Computed values

| Compound | Space group | Case | Functional | Result | experiment |
|---|---|---|---|---|---|
| brownmillerite Sr2In2O5 | Ima2 | - | r2SCAN+rVV10 | electron effective mass 0.34 m0 | - |
| orthorhombic La3Si2O | Cmmm | - | r2SCAN+rVV10 | cell volume per atom 23.1 Å³/atom | - |
| orthorhombic BaLu2O4 | Cmcm | - | DFT-HSE06 | computed smallest valence-to-conduction band separation at the same k-point 4.43 eV; computed band gap with SOC 4.36 eV | - |
| rhombohedral WMo7 (01-11) | R-3m | - | DFT-r2SCAN | γ_surf 3.31 J/m2 | - |
| Mg2ZrIn3 | Cmmm | - | DFT-r2SCAN | cell volume per atom 21.7 Å³/atom | - |
| monoclinic Ca2MgGe2 | C2/m | - | DFT-r2SCAN | K_0 49 GPa | - |
| GeTe | Pnma | - | r2SCAN+D4 | ΔH_f -0.02 eV/atom | GeTe (R3m): formation enthalpy -49.5 kJ/mol, or -0.2565 eV/atom (powder, 298 K) |
| tetragonal Hf3Si2 (201) | P4/mbm | - | DFT-PBEsol | work function φ 4.26 eV | - |
| AgHg2InSe4 | Cm | - | r2SCAN+rVV10 | cell volume per atom 28.2 Å³/atom | - |
| ZrZn | Pm-3m | (110) surface | DFT-r2SCAN | γ_surf 1.86 J/m2 | - |
| LuMgCuAs2 | P3m1 | - | r2SCAN+rVV10 | modulus of rigidity 47 GPa; E-modulus 117 GPa | - |
| monoclinic NaTlBaO3 | Cc | - | DFT-r2SCAN | magnetic moment per atom 0.00 μB per atom | - |
| monoclinic Ag2(ClO4)(SCN) | C2/c | Mg interstitial (Mg_i) | r2SCAN, against HSE06's band edges | E_C − E_D 2.33 eV; ionisation energy of the defect's deepest level with respect to the closer band edge 1.72 eV | - |
| Mg15NiS16 | I4/mmm | no spin | r2SCANh | ΔH_f -1.59 eV/atom | - |
| monoclinic Bi2Si2O7 | P21/c | - | DFT-r2SCAN | ΔH_f -2.25 eV/atom | - |
| hexagonal BaPt5 | P6/mmm | - | r2SCAN+rVV10 | cell volume per atom 19.1 Å³/atom | - |